Task: estimate the DFT-PBEsol result for OsRuP4 in P21/c, No. 14.
Answer: density 7.967 g/cm³, mean distance to the nearest neighbour 2.273 Å, lattice constant a 5.774 Å, lattice constant b 5.880 Å, lattice constant c 5.859 Å and β of the conventional cell 119.5 °

Task: estimate the DFT-PBE result for Pd4Se3S5 in R3, No. 146.
Answer: density of states within about 0.4 eV of the Fermi level 0.560 states/eV per atom

Q: What does r2SCAN+rVV10 give for a neutral Mn vacancy in ilmenite-type MnNiO3 in R-3 (40-atom cell, from the pure elements) (remark: doubtful: it includes the strain energy of another functional's geometry)?
A: The formation energy is 8.70 eV.

Q: What does HSE06@PBE give for a Cd3SeTe2(010) slab in Imm2, No. 44 (6.7-Å-thick slab)?
A: The calculated band gap is 2.19 eV.

Task: estimate the DFT (LDA) result for Li8PNH2 in I-4, No. 82 (remark: doubtful: it includes the strain energy of another functional's geometry).
Answer: formation energy -0.55 eV per atom

Task: estimate the PBE+D3 result for a 2D sheet of AsSbSTe2 (with +1.6% equibiaxial strain applied in the sheet plane) (remark: doubtful).
Answer: ionization energy 5.79 eV

Q: What does DFT-PBEsol give for the (010) surface of Cd2ZnTe3 in Imm2 (6.7 Å film)?
A: The calculated band gap is 1.52 eV.

Q: What does DFT-PBEsol give for P substituting for C (site 4 of 5) in SiC in P3m1 (1 in 20)?
A: The calculated widest gap near the Fermi level is 0.903 eV and the calculated gap between filled and empty levels is 0.000 eV.
As measured, undoped SiC (phase not stated) has a band gap of 3.23 eV (one of several polytypes).

Q: What does DFT (LDA) give for WC-type molybdenum phosphide?
A: The calculated band gap is 0.00 eV.
Experimentally, it has a band gap of 0 eV (a metal, no gap).

Task: estimate the DFT-PBEsol result for a neutral Sb-on-As antisite in Ga3AlAsSb3 in R3m, No. 160 (simulation box of 32 atoms).
Answer: mean outward shift of the defect site's first shell of neighbours 0.116 Å and largest shift of a host atom 0.126 Å

Q: What does HSE06@PBE give for a BeZnSTe(11-20) slab in R3m, No. 160 (5.9-Å-thick slab)?
A: The calculated smallest direct gap is 2.228 eV.

Q: What does DFT-PBEsol give for Si5C4Ge in Cm, No. 8?
A: The formation energy is 0.00 eV per atom.

Task: estimate the DFT (r2SCAN) result for Cd-site Al in Li2CdPb in Fm-3m, No. 225 (1/8 substitution).
Answer: substitution energy 0.48 eV

Task: estimate the DFT (LDA) result for In2AlGaO6 in R3, No. 146.
Answer: electron effective mass 0.23 electron masses

Task: estimate the PBE+D3(BJ) result for a sheet of GeP in C2/m (3 layers).
Answer: mean distance to the nearest neighbour 2.363 Å, height between the outermost atoms 16.92 Å and mean spacing of the layers 5.999 Å

Q: What does DFT-PBE give for a 2D sheet of Hf4S3Te5?
A: The mean distance to the nearest neighbour is 2.676 Å, the height between the outermost atoms is 3.959 Å, the lattice constant a is 3.827 Å, the lattice constant b is 13.29 Å and the mean distance from Te to its 3 nearest neighbours is 2.901 Å.

Q: What does hybrid DFT (HSE06) give for a CdBe4S3Se2(11-20) slab in R3m, No. 160 (3.6-Å-thick slab)?
A: The ionization energy is 7.09 eV.

Task: estimate the PET-OMat-S (machine-learned potential) result for Sn2GeSi in P3m1, No. 156.
Answer: shear modulus (Hill average) 25.62 GPa, Young's modulus (Hill average) 65.05 GPa, elastic constant C11 81.04 GPa, elastic constant C12 30.19 GPa, elastic constant C13 25.30 GPa and elastic constant C33 101.2 GPa

Q: What does DFT (r2SCAN) give for AlNbO4 (aluminum niobate) in Pnc2, No. 30 (remark: doubtful: it includes the strain energy of another functional's geometry)?
A: The formation energy is -3.05 eV per atom.

Q: What does DFT (r2SCAN) give for a TaRu2Al(110) slab in P4/mmm, No. 123 (8.7-Å-thick slab) (remark: doubtful: it includes the strain energy of another functional's geometry)?
A: The surface energy is 2.58 J/m².

Task: estimate the DFT-PBE result for Sn4Ge3 in C2/m, No. 12 (remark: doubtful).
Answer: density of states within about 0.2 eV of the Fermi level 0.465 states/eV per atom

Q: What does PET-MAD-S 1.6 (machine-learned potential) give for AlInGa2As4 in Pm?
A: The volume is 24.2 Å³ per atom.

Q: What does EAM (force field) give for CoNiCu in I4mm, No. 107?
A: The elastic constant C44 is 104.3 GPa.

Task: estimate the DFT-PBE result for Cd2YZn5O8 in P1, No. 1 (dopants far apart) (remark: doubtful).
Answer: interaction energy of the pair (negative for attraction) 0.815 eV

Q: What does RPBE give for an InY2AlN4(11-20) slab in P3m1, No. 156 (3.6-Å-thick slab)?
A: The electron affinity is 1.59 eV.

Q: What does PBE0@PBE give for a Sr2MgB2O6(100) slab in C2/m, No. 12 (3.9-Å-thick slab)?
A: The calculated smallest direct gap is 4.888 eV.
In experiments on bulk Sr2MgB2O6 (C2/m), the optical gap is 7.21 eV (single crystal, UV cut-off edge in transmission).

Task: estimate the PBE+D3(BJ) result for a neutral As-on-Ga antisite (site 2 of 2) in In2Ga2AlAs5 in R3m, No. 160 (pure-element reservoirs, 40-atom supercell) (remark: doubtful: it includes the strain energy of another functional's geometry).
Answer: formation energy 1.84 eV

Task: estimate the PBE0@PBE result for a neutral O vacancy (site 3 of 3) in Mg3ZnO4 in P4/mmm (under +1.6% of biaxial strain in the (001) plane, 32-atom cell).
Answer: calculated widest gap near the Fermi level 3.561 eV and calculated gap between filled and empty levels 3.561 eV

Q: What does DFT (r2SCAN) give for a neutral Ni-on-Pt antisite (next to 4 Mn, 4 Ni and 4 Pt) in Mn2Pt3Ni3 in P4mm, No. 99 (pure-element reservoirs, 32-atom supercell) (remark: doubtful: it includes the strain energy of another functional's geometry)?
A: The formation energy is 0.36 eV.

Q: What does PBE+D3(BJ) give for Hf3ZrS8 in C2/m, No. 12?
A: The calculated widest gap near the Fermi level is 0.773 eV and the calculated gap between filled and empty levels is 0.773 eV.

Q: What does HSEsol give for Zn6S4SeTe in P3m1, No. 156?
A: The calculated widest gap near the Fermi level is 1.130 eV and the calculated gap between filled and empty levels is 1.130 eV.

Q: What does DFT (r2SCAN) give for GaCl2 (gallium dichloride) in Pnna, No. 52?
A: The volume is 27.8 Å³ per atom.
Experimentally, it has a volume of 27.92 Å³/atom (diffraction).